Formula  Symmetry  System  Method  Remark  Result  experiment
orthorhombic GeClF  Pnma  -  rVV10  -  lowest optical phonon at the zone centre (negative if imaginary) -128.7 cm⁻¹  -
rhombohedral RaAlInBr$_6$  R3  -  rev-vdW-DF2  -  volume 38 Å³ per atom  -
orthorhombic ScSbO$_4$  Cmmm  uniaxial strain ε = +1.6% along [010]  GGA-PBEsol  -  energy relative to the unstrained cell 2.319 meV/atom; uniaxial stress, positive in tension 4.170 GPa  -
orthorhombic GaAl$_3$N$_3$P  Amm2  at 1.5 GPa  LDA  -  volume 12 Å³ per atom  -
orthorhombic LaPd  Cmcm  -  r²SCAN  -  volume 26 Å³ per atom  -
NbCdI4  C2/m  -  HSE06+D3(BJ)  -  volume 31 Å³ per atom  -
monoclinic BiO$_2$  C2/c  uniaxial strain ε = -0.8% along [100]  GGA-PBEsol  without LO-TO splitting  top optical phonon 639 cm⁻¹  -
tetragonal CaAg$_2$Se$_4$  I4$_1$/a  -  WC  -  energy of formation -0.5 eV per atom  -
YPtAu2  P4/mmm  -  HSE  -  density of states within about 0.2 eV of the Fermi level 0.517 states/eV per atom; mean Fermi velocity 6.069 10⁵ m/s; elastic constant C11 150.5 GPa; elastic constant C12 125.0 GPa; elastic constant C13 116.7 GPa; elastic constant C33 124.2 GPa  -
orthorhombic CaLaPdZn$_2$  Imm2  +2.4% (100) biaxial strain  HSEsol  without LO-TO splitting  top optical phonon 214 cm⁻¹  -
trigonal Zr$_4$Si$_2$CN  P-3m1  -1.5% (0001) biaxial strain  r²SCAN  -  volume 16 Å³ per atom  -
tetragonal AlNbO$_4$  I-4m2  +2% (001) biaxial strain  r²SCAN  -  lowest optical phonon at the zone centre (negative if imaginary) 142.0 cm⁻¹; mean lattice thermal conductivity at 300 K 11.01 W/(m K); lattice thermal conductivity across the c axis at 300 K 12.99 W/(m K); lattice thermal conductivity along the c axis at 300 K 7.033 W/(m K); mean lattice thermal conductivity at 300 K with a single isotope of each element 11.01 W/(m K)  unstrained AlNbO4 (C2/m): thermal conductivity = 2 W/(m K) (polycrystal, 90.6% dense, 298 K, laser flash with DSC heat capacity)
tetragonal Sn$_2$GeSi$_5$  P-42m  uniaxial strain ε = +1.5% along [110]  GGA-PBEsol  -  volume 24 Å³ per atom  -
hexagonal MoN  P6$_3$/mmc  uniaxial strain ε = +1% along [0001]  MACE-MPA-0 (machine-learned potential)  without LO-TO splitting  top optical phonon 611 cm⁻¹  -
tetragonal HfZr$_2$TiO$_8$  P-42m  -1% (100) biaxial strain  optPBE-vdW  -  calculated band gap 3.3 eV  -
orthorhombic Mg$_3$Zn$_2$  Immm  -  rMS-RPBEl  -  volume 20 Å³ per atom  -
rhombohedral CsRb$_2$SbF$_6$  R3  -  CAM-B3LYP  -  calculated smallest direct gap 8.674 eV  -
tetragonal Ga$_2$AlP$_2$N  I-4m2  -  GGA-PBEsol  -  lowest optical phonon at the zone centre (negative if imaginary) 107.4 cm⁻¹  -
monoclinic YNaO$_2$  C2/m  -  r²SCAN  -  density 4.333 g/cm³; mean distance to the nearest neighbour 2.345 Å; lattice constant a 5.894 Å; lattice constant b 3.403 Å; lattice constant c 5.837 Å; β of the conventional cell 109.6 °  -
trigonal FrAg$_3$S$_2$  P-3m1  -  PBEsol0  -  calculated band gap 3.6 eV  -
tetragonal VAu$_3$Cu$_2$  P4/mmm  -  PET-MAD-S 1.6 (machine-learned potential)  not the ground state  energy of formation 0.0 eV per atom  -
Ti2SiGe3  C2  -  r²SCAN  -  electron-phonon coupling constant λ 0.310; electrons' mean free path at 300 K 11.00 nm  -
Cs4H4Se3S  Cm  -  r²SCAN  -  volume 34 Å³ per atom  -
tetragonal VPd$_2$Au  P4/mmm  -  BLYP  -  density of states within about 0.2 eV of the Fermi level 0.934 states/eV per atom; mean Fermi velocity 3.836 10⁵ m/s  -